Calculated properties

When potassium sodium yttrium fluoride (K2NaYF6) in P21/c is calculated with r2SCAN+rVV10, the bulk modulus B is 44 GPa.
We ran r2SCAN+rVV10 on WB4 in R-3m and found that its bulk modulus B is 307 GPa. In the lab, WB4 (hexagonal hP10, P63/mmc) shows a bulk modulus of 262.5 GPa (single crystal, 295 K, single-crystal X-ray diffraction under pressure to 54 GPa).
When sodium rhodium platinum silicide (NaRhPtSi) in Cmcm is calculated with r²SCAN, the bulk modulus B is 114 GPa.
We ran r²SCAN on magnesium zinc oxide (MgZn2O3) in Cmc21 and found that its bulk modulus B is 141 GPa.
We ran r2SCAN+rVV10 on cubic N2O4 and found that its bulk modulus B is 14 GPa. In experiments on N2O4 (ionic nitrosonium nitrate), the bulk modulus is 45 GPa (zero-pressure value from equation of state).
We ran r2SCAN+rVV10 on silver rhodium sulfide (AgRhS2) in P63/mmc and found that its bulk modulus B is 102 GPa.
When rubidium gadolinium scandium oxide (Rb2GdScO4) in P2/c is calculated with r2SCAN+rVV10, the bulk modulus B is 97 GPa.
We ran r²SCAN on barium titanium technetium germanide (BaTi10Tc8Ge2) in P4/mmm and found that its bulk modulus B is 108 GPa.
When Mn2FeVN4 in P4/mmm is calculated with r²SCAN, the bulk modulus B is 214 GPa.
When magnesite (MgCO3) is calculated with r²SCAN, the bulk modulus B is 117 GPa. Experimentally, it has a bulk modulus of 114 GPa (magnesite).
When yttrium tantalum oxide (YTaO4) in I41/amd is calculated with r²SCAN, the bulk modulus B is 139 GPa.
We ran r2SCAN+rVV10 on SrMgS2 in R-3m and found that its bulk modulus B is 65 GPa.
When Cs2NH2 in C2 is calculated with r2SCAN+rVV10, the bulk modulus B is 4 GPa.
We ran r²SCAN on TlMg7RhSn15O40 in Pm and found that its bulk modulus B is 152 GPa.
When calcium lanthanum nickel germanide (Ca6La6NiGe11) in P21/m is calculated with r²SCAN, the bulk modulus B is 54 GPa.
We ran r2SCAN+D4 on Li7Pt2Bi3 intermetallic in P-3m1 and found that its bulk modulus B is 50 GPa.
When nickel aluminum oxide (NiAlO2) in C2/m is calculated with r²SCAN, the bulk modulus B is 181 GPa.
When barium beryllium oxide (Ba3BeO4) in R-3c is calculated with r2SCAN+rVV10, the bulk modulus B is 80 GPa.
When SnIn3Te3I2 in P3m1 is calculated with r2SCAN+rVV10, the bulk modulus B is 20 GPa.
When YNi3Zn9 intermetallic in C2/m is calculated with r²SCAN, the bulk modulus B is 117 GPa.
We ran r2SCAN+D4 on Bi3SbS6 in P21/m and found that its bulk modulus B is 34 GPa.
When La3B3N in P-1 is calculated with GGA-PBEsol, the bulk modulus B is 72 GPa.
When Co3Ge2O5Cl4 in Cm is calculated with r2SCAN+U+rVV10, the bulk modulus B is 52 GPa.
When Be3Zn4H4Te5 in P1 is calculated with r2SCAN+rVV10, the bulk modulus B is 43 GPa.